Computed values

Within r2SCAN+U, V₃O₄ (I4₁md) is found to have a volume per atom of 11 A^3/atom.
ScGaSb₂ (P2/m) was studied in r2SCAN+rVV10, where its volume per atom equals 26 A^3/atom.
Within r²SCAN, lithium iron arsenide (P4/nmm) is found to have a volume per atom of 16 A^3/atom. When it is measured, the volume is 14.94 Å³/atom (100 K, diffraction).
InGaO2 (P21/m) was studied in r²SCAN, where its volume per atom equals 14 A^3/atom.
Ba2SiP4 (I-42d) was studied in r²SCAN, where its volume per atom equals 26 A^3/atom.
Within r²SCAN, MgFeIr2 (Fm-3m) is found to have a volume per atom of 14 A^3/atom.
Within r²SCAN, FePd₇Be₈ (Pm3̄m) is found to have a volume per atom of 11 A^3/atom.
InAlSn₃N₄ (Pc) was studied in r2SCAN+rVV10, where its volume per atom equals 16 A^3/atom.
Within r²SCAN, Li₃CoPt₄ (I4/mmm) is found to have a volume per atom of 13 A^3/atom.
zinc dichloride (R3̄m) was studied in r2SCAN+rVV10, where its volume per atom equals 21 A^3/atom. Measurements on ZnCl2 (P21/c) find a volume of 25.33 Å³/atom (diffraction).
YMn₄C₃ (P4/mmm) was studied in r²SCAN, where its volume per atom equals 11 A^3/atom.
Within r2SCAN+rVV10, Hf3S5 (P-1) is found to have a volume per atom of 21 A^3/atom.
Within r²SCAN, CaHfGe₂ (P2₁/m) is found to have a volume per atom of 21 A^3/atom.
Rb₂PbSn (C2/c) was studied in r2SCAN+rVV10, where its volume per atom equals 43 A^3/atom.
Ti₂Te₃ (C2/m) was studied in r2SCAN+rVV10, where its volume per atom equals 25 A^3/atom.
Within r2SCAN+rVV10, BiAsS₃ (P2₁/c) is found to have a volume per atom of 24 A^3/atom.